r²SCAN+D3(BJ) predicts that α-quartz GeO2 (P3121) (+3% biaxial strain in the (0001) plane) (remark: without LO-TO splitting) has a highest zone-center phonon of 948 cm⁻¹. Measurements on unstrained GeO2 (P3121) find a highest zone-centre phonon of 960 cm⁻¹ (Raman). DFT (PBEsol) predicts that Li3UO4 (#139) (+3% uniaxial strain along [100], other dimensions held) (remark: without LO-TO splitting) has a highest zone-center phonon of 604 cm⁻¹. r²SCAN+D3(BJ) gives Ti2SnS2Se4 (#156) (remark: without LO-TO splitting) a highest zone-center phonon of 353 cm⁻¹. r²SCAN+D3(BJ) gives HfMo3S5Te3 (#156) (remark: without LO-TO splitting) a highest zone-center phonon of 438 cm⁻¹. PET-OMat-S (machine-learned potential) predicts that Hf2SiO (#194) (+1.5% biaxial strain in the (0001) plane) (remark: without LO-TO splitting) has a highest zone-center phonon of 383 cm⁻¹. SevenNet-l3i5 (machine-learned potential) predicts that InGa3N3As (#156) (remark: without LO-TO splitting) has a highest zone-center phonon of 519 cm⁻¹. SevenNet-l3i5 (machine-learned potential) gives Ti3Ir2In3 (#189) (remark: without LO-TO splitting) a highest zone-center phonon of 233 cm⁻¹. DFT (PBEsol) gives LiYTe2 (#156) (remark: without LO-TO splitting) a highest zone-center phonon of 334 cm⁻¹. WC predicts that In3GaSb4 (#25) (remark: without LO-TO splitting) has a highest zone-center phonon of 204 cm⁻¹. rigid-ion Morse (force field) gives TiSiO4 (#65) (remark: without LO-TO splitting) a highest zone-center phonon of 953 cm⁻¹. PET-OMAD-S (machine-learned potential) gives RbLiMgSe2 (#119) (remark: without LO-TO splitting) a highest zone-center phonon of 369 cm⁻¹. MACE-MPA-0 (machine-learned potential) gives D019 MoCo3 (#194) (remark: without LO-TO splitting) a highest zone-center phonon of 233 cm⁻¹. rev-vdW-DF2 predicts that LiRh2Si (#225) (remark: without LO-TO splitting) has a highest zone-center phonon of 495 cm⁻¹. DFT-LDA gives K2GaH5 (P4/mmm) (on the lattice of K2AlH5) (remark: without LO-TO splitting) a highest zone-center phonon of 1510 cm⁻¹. DFT (PBEsol) gives Al4As3Sb (#25) (-0.5% biaxial strain in the (001) plane) (remark: without LO-TO splitting) a highest zone-center phonon of 373 cm⁻¹. PET-OMAD-S (machine-learned potential) predicts that Sr2Zn4AlGaGe2 (Amm2) (remark: without LO-TO splitting) has a highest zone-center phonon of 317 cm⁻¹. r²SCAN+D3(BJ)-ATM predicts that La2ZnTiO6 (#148) (remark: without LO-TO splitting) has a highest zone-center phonon of 728 cm⁻¹. MACE-MPA-0 (machine-learned potential) gives NaSeO4 (#2) (remark: without LO-TO splitting) a highest zone-center phonon of 836 cm⁻¹. DFT (r2SCAN) gives Be2PN3 (Cmc21) (remark: without LO-TO splitting) a highest zone-center phonon of 1026 cm⁻¹. SevenNet-0 (machine-learned potential) predicts that CoIrF6 (#148) (at 3 GPa) (remark: without LO-TO splitting) has a highest zone-center phonon of 535 cm⁻¹. DFT (r2SCAN) gives B3As2Sb (#156) (-1.5% biaxial strain in the (10-10) plane) (remark: without LO-TO splitting) a highest zone-center phonon of 725 cm⁻¹. r²SCAN+D3(BJ) gives CBrN (#59) (remark: without LO-TO splitting) a highest zone-center phonon of 2244 cm⁻¹. In experiments on it, the highest zone-centre phonon is 2190 cm⁻¹ (polycrystal, 78 K, Raman). DFT (PBEsol) predicts that Ba3In2O6 (#139) (-2% biaxial strain in the (110) plane) (remark: without LO-TO splitting) has a highest zone-center phonon of 588 cm⁻¹. PET-OMat-S (machine-learned potential) predicts that In4BP4Bi (#44) (remark: without LO-TO splitting) has a highest zone-center phonon of 491 cm⁻¹.